Simulation summary

According to HSE06, LiNbO3-type MgTiO3 (R3c) (-1.5% uniaxial strain along [0001], other dimensions held) has a calculated Eg (direct) of 5.263 eV. When unstrained MgTiO3 (R-3) is measured, the band gap is 3.7 eV (298 K). At the HLE17 level, hexagonal LuNaO2 (#194) shows a calculated Eg (direct) of 5.593 eV. According to WC, tetragonal Br4HgLi2 (#121) (at 0.5 GPa) has a calculated Eg (direct) of 2.234 eV. At the HISS level, monoclinic Ag2CdS3SeSn (#8) shows a calculated Eg (direct) of 1.683 eV, a directionally averaged hole effective mass (harmonic mean) of 0.432 m0, a G_VRH of 16.76 GPa, a polycrystalline Young's modulus (Hill) of 45.66 GPa, a polycrystalline Poisson's ratio ν (Hill average) of 0.362 and an isotropic aggregate VP of 3.897 km/s. According to PBEsol+D3, tetragonal BrCl4INa2S (#79) has a calculated Eg (direct) of 1.143 eV. At the optB88-vdW+U level, monoclinic CdSSe5Zn5 (#8) (+3.6% shear strain between [001] and [010]) shows a calculated Eg (direct) of 1.333 eV. At the LDA level, gamma-gallium(II) selenide (#160) (-2% uniaxial strain along [1-100]) shows a calculated Eg (direct) of 0.954 eV. When unstrained GaSe (R3m) is measured, the band gap is 2.1 eV (Photoluminescence). At the r2SCAN level, tetragonal CrCu2S4 (#111) (+2% biaxial strain in the (001) plane) shows a calculated Eg (direct) of 0.608 eV. At the DD-PBE0 level, rhombohedral As2Cs2HgNa2 (#166) shows a calculated Eg (direct) of 1.638 eV. According to GW (G0W0@HSE06), high-pressure delta-vanadium(V) oxide (+4.5% shear strain between [001] and [010]) has a calculated Eg (direct) of 3.040 eV. Measurements on unstrained V2O5 (Pmmn) find a smallest direct gap of 2.3 eV (powder, diffuse reflectance). At the PBEsol level, AlInO2 (I4mm) (-1% uniaxial strain along [110]) shows a calculated Eg (direct) of 2.455 eV. At the DD-RSH-CAM level, monoclinic C2N2Se2Sr (#15) shows a calculated Eg (direct) of 5.806 eV. At the rVV10 level, triclinic PSe4Y (#2) shows a calculated Eg (direct) of 0.941 eV. According to r2SCAN, alpha-quartz silicon dioxide (+1.5% uniaxial strain along [0001]) has a calculated Eg (direct) of 6.839 eV. Measurements on unstrained SiO2 (P42/mnm) find an optical gap of 8.75 eV (single crystal, 290 K, optical absorption threshold). At the PBE0 level, cubic AsCsRb2 (#225) (on the lattice of CsK2As) shows a calculated Eg (direct) of 2.504 eV. According to HSE06, triclinic Br3Cl3GeRbSc (#1) has a calculated Eg (direct) of 4.097 eV.